Computed values

Compound; Symmetry; expt.; Theory; Result
pyrite-type PtSb2; -; C44 = 59 GPa (pyrite, single crystal, 298 K, ultrasonic pulse-echo); r²SCAN0; "elastic constant C33 284 GPa; elastic constant C44 70.7 GPa; elastic constant C66 70.7 GPa"
rocksalt NbC; No. 225; volume = 11.16 Å³/atom (diffraction); AM05; volume 11.0 Å³/atom
ThCr2Si2-type LaPd2As2; -; -; revTPSS; energy of formation -0.94 eV/atom
B32 LiAl; -; formation enthalpy = -48.6 kJ/mol (experimental value quoted from Barin's thermochemical tables); r²SCAN0; energy of formation -0.22 eV/atom
A15 Mo3Ga; -; a = 4.938 Å (2 K, diffraction); RPBE; lattice constant a 4.990 Å
AlB2-type ZrB2; -; volume = 10.18 Å³/atom (diffraction); revPBE; volume 10.4 Å³/atom
MgO; -; band gap = 7.8 eV; AM05; calculated band gap 4.63 eV
Li2MoO4; R-3; formation enthalpy = -1521 kJ/mol (hexagonal); B3LYP; energy of formation -2.42 eV/atom